- tetragonal MnFeZn₄ (space group No. 123), +1.6% uniaxial deformation along [100], cell otherwise fixed: HISS theoretical band gap 0.00 eV
- HfTi3N2 (space group Imma): optB88-vdW theoretical band gap 0.00 eV
- tetragonal Fr₂PbCl₄ (space group No. 139): HSE06 theoretical band gap 3.45 eV
- tetragonal MoFe₃Si₂ (space group No. 123): r2SCAN theoretical band gap 0.00 eV
- monoclinic CsTlIn₂Cl₄ (space group No. 10): HSE06 theoretical band gap 3.05 eV
- orthorhombic NbTiMo₂ (space group No. 44), lattice fixed to that of NbWMo₂: HSE06 theoretical band gap 0.00 eV
- cubic InNiBi (space group No. 216): TM theoretical band gap 0.00 eV
- orthorhombic Mg₂La₃In (space group No. 65): optB88-vdW theoretical band gap 0.00 eV
- rhombohedral Pd₂PtSe₆ (space group No. 148): HSE06 theoretical band gap 0.00 eV
- cubic LiCu₃ (space group No. 221): vdW-DF2 theoretical band gap 0.00 eV
- rhombohedral Bi₂SSe₂ (space group No. 166): N12 theoretical band gap 0.49 eV
- rhombohedral Ga₇P₂As₄Sb (space group No. 160): HISS theoretical band gap 0.86 eV
- cubic MgRhAgGa (space group No. 216): PBEsol theoretical band gap 0.00 eV
- tetragonal LaPdGeC (space group No. 129): r2SCAN+D3(BJ)-ATM theoretical band gap 0.00 eV
- tetragonal YOBr (space group No. 129): GAM theoretical band gap 4.32 eV
- MoSSe (space group Cm): GFN1-xTB (tight binding) (remark: doubtful: it relaxed to a cell whose proportions differ from the given one's by over 8%) theoretical band gap 1.04 eV [experiment: MoSSe (P3m1): optical gap 1.78 eV (film, 1 layer, 0 K, photoluminescence of the neutral exciton)]